{"formula": "ErAsSe", "sg": "P4/nmm, #129", "xc": "r²SCAN+rVV10", "volume [Å³ per atom]": 21.3}
{"formula": "Y2ZnCo2(CN)12", "sg": "P1", "case": "no spin", "xc": "r²SCAN", "density [g/cm³]": 1.75, "cohesive energy [eV/atom]": 5.87}
{"formula": "Ca2ZnAs2", "sg": "Cmc21", "xc": "r²SCAN", "calculated least direct gap [eV]": 1.33}
{"formula": "TiVO4", "sg": "C2221, #20", "xc": "r²SCAN+U", "volume [Å³ per atom]": 11.2}
{"formula": "TiTaC2(10-14) surface", "sg": "R-3m, #166", "xc": "the study of adsorption in BEEF-vdW (on RPBE's structures)", "spread of the adsorption energy of H over BEEF-vdW's ensemble [eV]": 0.10, "spread of the adsorption energy of OH over BEEF-vdW's ensemble [eV]": 0.31, "spread of the adsorption energy of H less that of OH over BEEF-vdW's ensemble [eV]": 0.35}
{"formula": "Th2Se3", "sg": "Pnma", "case": "(100) surface", "xc": "r²SCAN", "surface energy [J/m²]": 0.78}
{"formula": "Sc5Sb2", "sg": "Cmcm", "case": "neutral Sc vacancy", "xc": "r²SCAN+rVV10", "change of the net moment by a vacancy [μB]": -1.09}
{"formula": "Sc2Ir5AlB2", "sg": "P4/mbm, #127", "xc": "r²SCAN", "density [g/cm³]": 13.78, "energy above competing phases [meV/atom]": -77, "cohesive energy [eV/atom]": 6.97, "states at Fermi level [per eV per atom]": 0.09}
{"formula": "fluorite-type NiSi2", "xc": "LDA", "energy of formation [eV per atom]": -0.47, "experimental value": "formation enthalpy -0.325 eV/atom (298 K)"}
{"formula": "RbErTe2", "sg": "R-3m, #166", "xc": "r²SCAN+rVV10", "energy of formation [eV per atom]": -1.63}
{"formula": "Sr2GeO4", "sg": "Pna21, #33", "case": "Cu interstitial (Cu_{i})", "xc": "the study of a defect (r²SCAN, against HSE06's band edges)", "defect's formation energy in mid-gap, under the growth that favours it [eV]": 1.79, "interstitial's formation energy in mid-gap, from its element [eV]": 1.79}
{"formula": "Sr2AuSb", "sg": "Fm-3m, #225", "xc": "r²SCANh", "net moment [μB per atom]": 0.00}
{"formula": "SrLaN4", "sg": "C2, #5", "xc": "r²SCAN", "density [g/cm³]": 5.23, "energy above competing phases [meV/atom]": 23, "cohesive energy [eV/atom]": 4.97, "states at Fermi level [per eV per atom]": 0.48}
{"formula": "Y4MgN3", "sg": "P63/mmc", "xc": "r²SCAN", "remark": "the magnetic order is undecided", "largest atomic moment [μB]": 0.07, "magnetisation [T]": 0.05, "size of the spin polarisation at Fermi level [%]": 18}
{"formula": "Sm3Co2Ge3", "sg": "Cmcm", "xc": "r²SCAN", "bulk modulus [GPa]": 89}
{"formula": "Cu2BeGeTe4", "sg": "I-42m, #121", "xc": "HSE06", "volume [Å³ per atom]": 25.7}
{"formula": "CePd7Au4", "sg": "P-1", "case": "(001) surface", "xc": "r²SCAN", "work function [eV]": 4.96}
{"formula": "Ni2NbIn(110) surface", "sg": "Fm-3m, #225", "case": "no spin", "xc": "r²SCAN", "work function [eV]": 4.44}
{"formula": "Cu3Ga", "sg": "P63/mmc, #194", "xc": "r²SCAN", "shear modulus [GPa]": 52, "Young's modulus [GPa]": 139}
{"formula": "Sc4Ge2C", "sg": "I4/mmm, #139", "xc": "r²SCAN", "energy of formation [eV per atom]": -0.89}
{"formula": "V2GeC", "sg": "P63/mmc", "case": "(10-10) surface", "xc": "RPBE", "adsorption energy of CO by RPBE [eV]": -1.09}
{"formula": "cubic MgO2", "xc": "HSE06", "calculated band gap [eV]": 6.38, "experimental value": "MgO2 (Pa-3): optical gap 4.41 eV (nanostructure, UV-Vis absorption)"}
{"formula": "ordered Hg0.75Cd0.25Te", "sg": "P-43m, #215", "case": "P interstitial (P_{i})", "xc": "r²SCAN+rVV10", "volume that one added P atom takes up [Å³]": 2.8, "change of the cell's net moment with one P atom added [μB]": 0.99}
{"formula": "HfZr4O(20-1) surface", "sg": "C2/c, #15", "xc": "r²SCAN+rVV10", "work function [eV]": 4.28}